First-principles data

As measured, RuTi (Pm-3m) has a formation enthalpy of -154 kJ/mol (by calorimetry). At the SevenNet-0 (machine-learned potential) level, CsCl-type RuTi shows an E_f of -0.79 eV atom⁻¹.
According to SevenNet-0 (machine-learned potential), titanium orthosilicate in Fmmm has an E_f of -2.93 eV atom⁻¹.